{"formula": "Cu2In3Sn2", "sg": "C2/m", "xc": "r2SCAN+SOC", "remark": "doubtful: it includes the strain energy of another functional's geometry", "E_form [eV atom⁻¹]": 0.09}
{"formula": "Al3CoNi3Pt", "sg": "P4mm", "xc": "r2SCAN", "unit cell dimension a [Å]": 2.836, "c-axis length [Å]": 11.80, "ρ [g/cc]": 8.939, "mean NN distance [Å]": 2.449}
{"formula": "Cl6KNaSr2", "sg": "R3", "case": "uniaxial ε_[11-20] = +2.25%, ε⊥ = 0", "xc": "PBEsol", "calculated Eg (direct) [eV]": 5.202}
{"formula": "F3Gd", "sg": "P63/m", "xc": "HSEsol", "average volume per atom [A^3/atom]": 13.9}
{"formula": "As2CrZr6", "sg": "P-62m", "xc": "r2SCAN", "density of states within about 0.2 eV of the Fermi energy [states/eV per atom]": 0.816}
{"formula": "CuTlS2", "sg": "P-4m2", "xc": "r2SCAN", "average volume per atom [A^3/atom]": 22.3, "expt.": "CuTlS2 (I-42d): volume 21.87 Å³/atom (diffraction)"}
{"formula": "In4AlP4Sb", "sg": "Imm2", "xc": "LDA", "remark": "doubtful: the gap is so narrow that the bands may be inverted", "electron effective mass [m0]": 0.04}
{"formula": "ilmenite-type MgGeO3", "sg": "R-3", "case": "+0.5% uniaxial strain along [0001]", "xc": "PBEsol", "average volume per atom [A^3/atom]": 9.8, "expt.": "unstrained MgGeO3 (R-3): volume 9.67 Å³/atom (diffraction)"}
{"formula": "HfMnPd", "sg": "I4mm", "xc": "PBEsol", "remark": "not the ground state", "elastic stiffness coefficient c12 [GPa]": 132.2, "elastic stiffness coefficient c13 [GPa]": 120.5, "elastic stiffness coefficient c33 [GPa]": 206.8, "elastic stiffness coefficient c44 [GPa]": 78.23, "maximum local spin moment [μ_B]": 3.243, "Poisson's ratio (Hill)": 0.330}
{"formula": "Ta2Co2AlSb", "sg": "I-42d", "xc": "DD-PBE0", "calculated band gap [eV]": 1.10}
{"formula": "KAuSe2", "sg": "P4/mbm", "xc": "SevenNet-0 (machine-learned potential)", "average volume per atom [A^3/atom]": 29.1, "expt.": "volume 27.16 Å³/atom (diffraction)"}
{"formula": "BiCl6Li2Tl", "sg": "R-3", "case": "at 1 gigapascals", "xc": "HSE06", "calculated Eg (direct) [eV]": 4.135, "reciprocal of the direction-averaged inverse hole effective mass [m0]": 0.703}
{"formula": "HP2-S2Si", "xc": "TASK", "calculated band gap [eV]": 3.95}
{"formula": "Ga4GeSb2Te", "sg": "Fmm2", "case": "I-42m order", "xc": "r2SCAN", "average volume per atom [A^3/atom]": 27.7}
{"formula": "CY", "sg": "P-6m2", "xc": "optB88-vdW", "E_form [eV atom⁻¹]": 0.20}
{"formula": "O3PbRu", "sg": "P21/m", "xc": "rSCAN", "E_form [eV atom⁻¹]": -1.16}
{"formula": "AgNbS3", "sg": "P21/m", "xc": "r2SCAN+D3(BJ)", "average nearest-neighbor distance at the 2-coordinate Ag site [Å]": 2.472}
{"formula": "GaIr", "sg": "P63/mmc", "xc": "PET-MAD-S 1.6 (machine-learned potential)", "remark": "doubtful: the cell is unstable against strain in DFT", "elastic stiffness coefficient c11 [GPa]": 178.5, "elastic stiffness coefficient c12 [GPa]": 200.0, "elastic stiffness coefficient c13 [GPa]": 143.8, "elastic stiffness coefficient c33 [GPa]": 425.6, "elastic stiffness coefficient c44 [GPa]": 129.8}
{"formula": "C2H6Cl5TaTe", "sg": "Cmc21", "xc": "SevenNet-0+D3(BJ) (machine-learned potential)", "E_form [eV atom⁻¹]": -0.73}
{"formula": "CuInMgTe3", "sg": "Cm", "xc": "WC", "electron effective mass [m0]": 0.07}
{"formula": "AlCo2NbRu2", "sg": "Imm2", "xc": "r2SCAN+rVV10", "density of states within about 0.2 eV of the Fermi energy [states/eV per atom]": 0.907}
{"formula": "BaCrLi2O4", "sg": "I-42m", "case": "↑↑↓↓ spin order", "xc": "r2SCAN", "magnetization M [μ_B/atom]": 0.00}
{"formula": "Mg7Zn", "sg": "P-6m2", "xc": "r2SCAN", "remark": "doubtful", "density of states within about 0.2 eV of the Fermi energy [states/eV per atom]": 0.285}
{"formula": "BrCl5Cs2Ge", "sg": "I4mm", "xc": "DSH", "calculated band gap [eV]": 5.16}